According to DFT (r2SCAN), Sr4H7 (P-43m) has a mass density of 2.93 g cm⁻³, an E_hull (compound itself excluded from the hull) of 55 meV atom⁻¹, a cohesive energy of 2.72 eV/atom and a DOS at the Fermi level of 0.17 per eV per atom.
At the DFT (r2SCAN) level, TbPtIn₅ (P4/mmm) shows an E_form of -0.56 eV/atom.
According to DFT (r2SCAN), the (10-2) surface of Li5TiAs3 (P21/c) has an IP of 3.86 eV.
According to r2SCAN+rVV10, ordered Hg₀.₅Cd₀.₂₅Zn₀.₂₅S (I4̄2m) has a mass density of 6.19 g cm⁻³, an E_hull (compound itself excluded from the hull) of 29 meV atom⁻¹ and a cohesive energy of 2.63 eV/atom.
At the r2SCAN+rVV10 level, the (113) face of ordered Mg₀.₅Zn₀.₅S (P4̄m2) shows a γ_surf of 0.90 J/m^2.
According to DFT (r2SCAN), Ti10FeSb5 (I422) has a B_0 of 125 GPa.
At the PBEsol-1/2 level, Na₂AuBi (Cmcm) shows a difference between the minimum direct gap and the fundamental gap in PBEsol-1/2 of 0.06 eV.
At the DFT (r2SCAN) level, LiCuTe (F4̄3m) shows a G-modulus of 25.1 GPa and an E-modulus of 64.3 GPa.
According to hybrid DFT (HSE06), PbSnS₂ (Pmc2₁) has a calculated smallest direct gap of 1.58 eV and a calculated electronic band gap E_g with SOC included of 0.81 eV. Measurements on PbSnS2 (Pnma) find an optical gap of 1.05 eV.
According to hybrid DFT (HSE06), orthorhombic germanium monosulfide (Pnma) has a calculated smallest direct gap of 1.70 eV. As measured, it has a smallest direct gap of 1.59 eV (single crystal, 295 K, photoreflectance).
At the DFT (r2SCAN) level, Sr₂Fe₂Sn₂N (C2/m) shows a net spin moment of 0.00 Bohr magnetons per atom.
According to diffusion Monte Carlo on cohesion (with LDA's fixed nodes), (SeOF₃)(AsF₆) (Pnma) has an E_coh (DMC) of 3.13 eV/atom.